Calculated properties

## monoclinic MoSb2O6 (space group No. 7)
r2SCAN+rVV10 results
remark: without LO-TO splitting
highest zone-center phonon: 957 cm⁻¹

## gamma-CuI (space group No. 216)
r2SCAN results
remark: without LO-TO splitting
highest zone-center phonon: 130 cm⁻¹
experimental value: highest zone-centre phonon 126 cm⁻¹ (300 K, inelastic neutron scattering)

## rhombohedral TlPd2S3 (space group No. 166)
r2SCAN+rVV10 results
remark: without LO-TO splitting
highest zone-center phonon: 323 cm⁻¹

## monoclinic InB5O8(OH)2 (space group No. 5)
r2SCAN results
remark: without LO-TO splitting
highest zone-center phonon: 2075 cm⁻¹

## orthorhombic NaAlSiO4 (space group No. 29)
r2SCAN+rVV10 results
remark: without LO-TO splitting
highest zone-center phonon: 1076 cm⁻¹

## Th2AsO5F (space group P-1)
r2SCAN+D4 results
remark: without LO-TO splitting
highest zone-center phonon: 750 cm⁻¹

## LuBi2S4Cl (space group C2/m)
r2SCAN+rVV10 results
remark: without LO-TO splitting
highest zone-center phonon: 316 cm⁻¹

## trigonal Li2GeTe2 (space group No. 164)
r2SCAN+rVV10 results
remark: without LO-TO splitting
highest zone-center phonon: 357 cm⁻¹

## tetragonal Tl2BaSnSe4 (space group No. 121)
r2SCAN results
remark: without LO-TO splitting
highest zone-center phonon: 216 cm⁻¹

## tetragonal Ca4Bi2O (space group No. 139)
r2SCAN results
remark: without LO-TO splitting
highest zone-center phonon: 316 cm⁻¹

## double perovskite La2MgZrO6
r2SCAN results
remark: without LO-TO splitting
highest zone-center phonon: 678 cm⁻¹

## rhabdophane-type SmPO4
r2SCAN results
remark: without LO-TO splitting
highest zone-center phonon: 1115 cm⁻¹